When MgZn2O3 [No. 119] is calculated with HSE06@PBE, the calculated band gap is 3.2 eV. Experimentally, MgZn2O3 (alloy, P63mc) has a band gap of 3.99 eV (film, optical transmission).
We ran TPSSh on Fr2KScCl6 [Fm-3m] (on the lattice of Fr2KAlCl6) and found that its calculated band gap is 5.3 eV.
We ran LDA on C2H6Cd [No. 14] and found that its calculated band gap is 3.5 eV.
When W3GaC2 [No. 194] (-1.6% biaxial strain parallel to (0001)) is calculated with HSE06, the calculated band gap is 0.0 eV.